Simulation summary

GGA-PBEsol run on SiCO4 (space group #20) finished: B0 = 54 GPa
SevenNet-0+D3(BJ) (machine-learned potential) run on BiSbSe2Te (space group #10) finished: B0 = 44 GPa [measured: BiSbSe2Te (alloy, R-3m): bulk modulus 46.5 GPa (high-pressure X-ray diffraction)]
PET-OMat-S (machine-learned potential) run on NiFe4 (space group #139) finished: B0 = 143 GPa [measured: Fe0.8Ni0.2 (alloy, ε (hcp), P63/mmc): bulk modulus 171.8 GPa (high-pressure phase, extrapolated to zero pressure, diamond-anvil XRD)]
PET-MAD-S 1.6+D3(BJ) (machine-learned potential) run on diindium pentatelluride (space group #36) finished: B0 = 19 GPa
GGA-PBEsol run on CsCl-type LiAg (space group Pm-3m) finished: B0 = 50 GPa
MACE-MPA-0+D3(BJ) (machine-learned potential) run on magnesium metagermanate (space group #12) finished: B0 = 142 GPa [measured: MgGeO3 (ilmenite structure, R-3): bulk modulus 187 GPa (isothermal, pressure derivative assumed 4, static compression)]
PET-OMat-S+D3(BJ) (machine-learned potential) run on AgTaS3 (space group Pnma) finished: B0 = 34 GPa
MACE-MPA-0 (machine-learned potential) run on In3AlSb3As (space group #160) finished: B0 = 46 GPa
PET-OMat-S (machine-learned potential) run on SiGe5C6 (space group P31m) finished: B0 = 167 GPa
PET-OMat-S (machine-learned potential) run on Co3Ti3Si2Ge (space group #174) finished: B0 = 173 GPa
rigid-ion Morse (force field) run on Ti4Ca2SrBaO12 (space group #139) finished: B0 = 170 GPa
PET-MAD-S 1.6 (machine-learned potential) run on Si6Sn3Ge2C (space group #143) finished: B0 = 79 GPa
SevenNet-l3i5+D3(BJ) (machine-learned potential) run on PbSn2MgO4 (space group #107) finished: B0 = 33 GPa
SevenNet-0 (machine-learned potential) run on yttrium niobate (space group #13) finished: B0 = 134 GPa
GGA-PBEsol run on GaAlO3 (space group R3c) finished: B0 = 230 GPa
MACE-MPA-0 (machine-learned potential) run on Li8SiGeO8 (space group #38) finished: B0 = 88 GPa
MACE-MPA-0+D3(BJ) (machine-learned potential) run on ordered WSe1.5Te0.5 (space group #12) finished: B0 = 64 GPa
PET-OMat-S (machine-learned potential) run on ordered Cd0.375Zn0.625S (space group #6) finished: B0 = 61 GPa
GGA-PBE run on Cd3Mg3S3Te2Se (space group #157) finished: B0 = 44 GPa
SevenNet-l3i5 (machine-learned potential) run on TiNbSi2 (space group Immm) finished: B0 = 146 GPa
MACE-MPA-0 (machine-learned potential) run on NbTaCN (space group #156) finished: B0 = 288 GPa
MACE-MPA-0 (machine-learned potential) run on HfSnSi2O8 (space group P1) finished: B0 = 33 GPa
GGA-PBE run on Cu3BrI2 (space group #44) finished: B0 = 40 GPa
MACE-MPA-0+D3(BJ) (machine-learned potential) run on La4SeSO12 (space group C2) finished: B0 = 114 GPa
PET-OMAD-S+D3(BJ) (machine-learned potential) run on Pb2Cs2BrCl5 (space group #139) finished: B0 = 26 GPa
DFT-LDA run on MnFe3 (space group Pm-3m) (remark: doubtful) finished: B0 = 343 GPa
r²SCAN run on mercury telluride (space group #216) finished: B0 = 40 GPa [measured: bulk modulus 43.7 GPa (single crystal, 290 K, from measured single-crystal stiffnesses)]
PET-OMat-S (machine-learned potential) run on SnSr2SbP2 (space group #99) finished: B0 = 40 GPa
MACE-MPA-0 (machine-learned potential) run on Ru3Ga (space group P63/mmc) finished: B0 = 248 GPa
SevenNet-0 (machine-learned potential) run on Ni3CoGe2Si2 (space group #6) finished: B0 = 147 GPa
GGA-PBEsol run on Ru3NbTa2 (space group #123) finished: B0 = 248 GPa
GGA-PBEsol run on WInO3 (space group #221) finished: B0 = 219 GPa